Calculated properties

[PBEsol] fluorite-type nickel disilicide, -0.75% axial strain in the [001] direction: mean density of states in a window of roughly ±0.2 eV centred on EF = 0.294 states/eV per atom, avg. Fermi velocity vF = 6.582 10⁵ m/s, orientationally averaged unscreened plasma frequency = 5.515 eV, in-plane Drude plasma frequency = 5.551 eV, c-axis Drude plasma frequency = 5.443 eV, (ρλ)_avg over directions = 12.98 10⁻¹⁶ Ω m² [experiment: unstrained NiSi2 (Fm-3m): plasma energy 4.6 eV (Drude fit to optical constants); unstrained NiSi2 (Fm-3m): plasma energy 4.6 eV]
[PBEsol] cubic Al (aluminum) in Fm-3m, no. 225, under biaxial strain of -1.5% in the (001) plane: mean density of states in a window of roughly ±0.2 eV centred on EF = 0.383 states/eV per atom, avg. Fermi velocity vF = 14.91 10⁵ m/s, orientationally averaged unscreened plasma frequency = 12.41 eV, in-plane Drude plasma frequency = 12.31 eV, c-axis Drude plasma frequency = 12.61 eV, (ρλ)_avg over directions = 5.063 10⁻¹⁶ Ω m² [experiment: unstrained Al (Fm-3m): plasma energy 14.76 eV (Drude parameter), plasma energy 15.1 eV (Drude plasma energy), product of resistivity and mean free path 7.6 10⁻¹⁶ Ω m² (single crystal, by Fuchs' model, residual resistivity against thickness)]
[PBE] rocksalt hafnium carbide in Fm-3m, no. 225, +1% (110) biaxial strain, out-of-plane dimension fixed: mean density of states in a window of roughly ±0.2 eV centred on EF = 0.142 states/eV per atom, orientationally averaged unscreened plasma frequency = 3.518 eV, (ρλ)_avg over directions = 27.86 10⁻¹⁶ Ω m², E_strain = 4.528 meV per atom, average of the two in-plane principal stresses (tension taken as positive) = 5.745 GPa
[PBEsol] AlB2-type tantalum diboride in P6/mmm, no. 191, under biaxial strain of -3% in the (11-20) plane: mean density of states in a window of roughly ±0.2 eV centred on EF = 0.299 states/eV per atom, avg. Fermi velocity vF = 9.227 10⁵ m/s, orientationally averaged unscreened plasma frequency = 9.319 eV, (ρλ)_avg over directions = 5.796 10⁻¹⁶ Ω m², E_strain = 36.28 meV per atom, average of the two in-plane principal stresses (tension taken as positive) = -22.56 GPa
[PBE] trigonal titanium niobium silicide (TiNbSi) in P3m1, no. 156: mean density of states in a window of roughly ±0.2 eV centred on EF = 0.753 states/eV per atom, avg. Fermi velocity vF = 3.647 10⁵ m/s
[vdW-DF-cx] cubic Rb (rubidium) in Im-3m, no. 229, under biaxial strain of +0.8% in the (111) plane: mean density of states in a window of roughly ±0.2 eV centred on EF = 0.764 states/eV per atom, avg. Fermi velocity vF = 8.021 10⁵ m/s, orientationally averaged unscreened plasma frequency = 4.336 eV, in-plane Drude plasma frequency = 4.341 eV, c-axis Drude plasma frequency = 4.327 eV, (ρλ)_avg over directions = 22.02 10⁻¹⁶ Ω m² [experiment: unstrained Rb (Im-3m): plasma energy 3.65 eV (from optical plasma edge, core polarisation neglected)]
[PBEsol] tetragonal intermetallic AgAl₃ in I4/mmm, no. 139, in the CuAl₃ lattice: mean density of states in a window of roughly ±0.2 eV centred on EF = 0.320 states/eV per atom, avg. Fermi velocity vF = 12.90 10⁵ m/s
[r2SCAN] body-centered tetragonal indium, -2.4% axial strain in the [100] direction: mean density of states in a window of roughly ±0.2 eV centred on EF = 0.417 states/eV per atom, avg. Fermi velocity vF = 15.63 10⁵ m/s, orientationally averaged unscreened plasma frequency = 10.82 eV, (ρλ)_avg over directions = 7.153 10⁻¹⁶ Ω m² [experiment: unstrained In (I4/mmm): plasma energy 10.9 eV (unrestricted Drude plus two-Lorentz fit)]
[PBEsol] famatinite Cu₃SbS₄ in I-42m, no. 121, shear strain of +1.5% between the [110] and [001] directions: mean density of states in a window of roughly ±0.2 eV centred on EF = 0.266 states/eV per atom, E_strain = 0.523 meV per atom, stress in shear = 0.582 GPa
[WC] tetragonal HfSiC₂ in P-4m2, no. 115, in the GeSiC₂ lattice: mean density of states in a window of roughly ±0.2 eV centred on EF = 0.078 states/eV per atom
[PBE+SOC] cubic intermetallic HfRh₃ in Pm-3m, no. 221, under biaxial strain of -3.6% in the (001) plane: mean density of states in a window of roughly ±0.2 eV centred on EF = 0.855 states/eV per atom, avg. Fermi velocity vF = 4.471 10⁵ m/s
[PBEsol] tetragonal intermetallic TiCoCu₂ in P4mm, no. 99 (remark: doubtful): mean density of states in a window of roughly ±0.2 eV centred on EF = 0.554 states/eV per atom, c-axis resistivity–mean free path product = 44.19 10⁻¹⁶ Ω m²
[vdW-DF-cx] Ti2CGe MAX phase in P63/mmc, at 3 GPa: mean density of states in a window of roughly ±0.2 eV centred on EF = 0.384 states/eV per atom
[r2SCAN] tetragonal vanadium niobium carbide (VNbC) in I-4m2, no. 119, in the VMoC lattice: mean density of states in a window of roughly ±0.2 eV centred on EF = 0.778 states/eV per atom, orientationally averaged unscreened plasma frequency = 3.527 eV, in-plane Drude plasma frequency = 3.952 eV, c-axis Drude plasma frequency = 2.466 eV, (ρλ)_avg over directions = 11.38 10⁻¹⁶ Ω m², basal-plane ρλ = 9.061 10⁻¹⁶ Ω m²
[r2SCAN] tetragonal intermetallic TiAlRu₂ in P4/mmm, no. 123: mean density of states in a window of roughly ±0.2 eV centred on EF = 0.592 states/eV per atom, avg. Fermi velocity vF = 3.986 10⁵ m/s
[WC] hcp Ru in P63/mmc, at 3 GPa: mean density of states in a window of roughly ±0.2 eV centred on EF = 0.756 states/eV per atom, avg. Fermi velocity vF = 7.091 10⁵ m/s